Calculated properties

According to PET-OMAD-S (machine-learned potential), SrTaP₂Cl in Ima2 has a volume of 22.7 Å³ per atom.
At the PBE+D3(BJ) level, magnesium monosulfide (MgS) in P6₃mc (ε_biax = -1% in the (0001) plane) shows a volume of 22.0 Å³ per atom. In experiments on unstrained MgS (Fm-3m), the volume is 17.61 Å³/atom (diffraction).